DFT results

ZrTiO4 (P21212), (010) surface, 12.8 Å film
functional: HSE03
computed band gap E_g: 4.00 eV
expt.: bulk ZrTiO4 (alloy, Pbcn): band gap = 3.65 eV (diffuse reflectance at room temperature)

CoFe (Cmmm, No. 65), (010)-oriented surface, 16.2 Å film
functional: DFT (PBE)
computed band gap E_g: 0.00 eV
expt.: bulk CoFe (phase not stated): band gap = 0 eV (metallic, no gap)

Ge5SSe2Te2 (Cm, No. 8), (010)-oriented surface, 6.0 Å film
functional: HSEsol
remark: doubtful: the cell's symmetry or starting geometry may have kept it from a lower structure
computed band gap E_g: 0.93 eV

GaInS2Te (Imm2, No. 44), (010)-oriented surface, 11.2 Å film
functional: DFT (r2SCAN)
remark: doubtful: the cell's symmetry or starting geometry may have kept it from a lower structure
computed band gap E_g: 0.00 eV

GaAl3As3Bi (R3m, No. 160), (11-20)-oriented surface, 10.3 Å film
functional: hybrid DFT (HSE06)
computed band gap E_g: 0.90 eV

AlSb (F-43m)
functional: hybrid DFT (HSE06)
computed band gap E_g: 1.84 eV
expt.: band gap = 1.62 eV (zincblende)

3C-SiC (F-43m, No. 216), (110)-oriented surface, 15.5 Å film, hydrogen-capped
functional: DFT (LDA)
computed band gap E_g: 1.63 eV
expt.: bulk SiC (β (cubic, 3C), F-43m): band gap = 2.3 eV

Al2NP (P3m1, No. 156), (11-20)-oriented surface, 10.5 Å film
functional: DFT (PBE)
computed band gap E_g: 0.97 eV

In2AlP2As (Imm2), (100) surface, 6.2 Å film
functional: HSE06@PBE
computed band gap E_g: 1.33 eV

Cu2O (Pn-3m), (111) surface, 12.5 Å film
functional: HSE03
computed band gap E_g: 1.51 eV
expt.: bulk Cu2O (cuprite, Pn-3m): band gap = 2.17 eV (single crystal, 1.2 K, optical absorption)

cubic SrSnO3 (Pm-3m)
functional: DFT (r2SCAN)
computed band gap E_g: 1.74 eV
expt.: SrSnO3 (Pnma): band gap = 4.16 eV

YBiO2Te (I4mm, No. 107), (100)-oriented surface, 7.8 Å film
functional: rev-vdW-DF2
computed band gap E_g: 1.25 eV

β-Ta2N, (10-10)-oriented surface, 4.6 Å film
functional: DFT (r2SCAN)
computed band gap E_g: 0.00 eV
expt.: bulk Ta2N (phase not stated): band gap = 0 eV (metallic, no gap)

OsSbS (P21/c), (001) surface, 11.6 Å film
functional: hybrid DFT (HSE06)
computed band gap E_g: 0.00 eV
expt.: bulk OsSbS (P21/c): band gap = 1.2 eV (thermal gap, from data above 700 K, resistivity vs temperature)

Sc2SeTe2 (R3m, No. 160), 2D sheet, 1 layer
functional: PBE+D3(BJ)
computed band gap E_g: 0.57 eV

InCu2ScO4 (C2/m, No. 12), (010)-oriented surface, 6.5 Å film
functional: DFT (PBEsol)
computed band gap E_g: 0.94 eV

AlB2P3 (P3m1, No. 156)
functional: RPBE
computed band gap E_g: 0.30 eV

SnSi2CGe2 (Imm2, No. 44), (010)-oriented surface, 7.7 Å film
functional: DFT (PBEsol)
computed band gap E_g: 0.00 eV

GeSiO4 (P21/c, No. 14), (010)-oriented surface, 4.4 Å film
functional: DFT (PBE)
computed band gap E_g: 3.08 eV

Hf3S4Se2 (C2/m), sheet, 1 layer
functional: PBE0@PBE
computed band gap E_g: 2.26 eV

MgTe (F-43m, No. 216), (110)-oriented surface, 11.5 Å film
functional: hybrid DFT (HSE06)
computed band gap E_g: 3.24 eV
expt.: bulk MgTe (F-43m): band gap = 3.5 eV (quoted in the Experimental column of Table 1)

SnGeO4 (Pmn21), (100) surface, 9.3 Å film
functional: DFT (PBE)
computed band gap E_g: 0.35 eV

InAgTe2 (R3m, No. 160), (11-20)-oriented surface, 4.7 Å film
functional: DFT (LDA)
computed band gap E_g: 1.42 eV
expt.: bulk InAgTe2 (chalcopyrite, I-42d): band gap = 0.96 eV

ZrTa3C4 (P21/m), (010) surface, 4.8 Å film
functional: DFT (PBE)
computed band gap E_g: 0.00 eV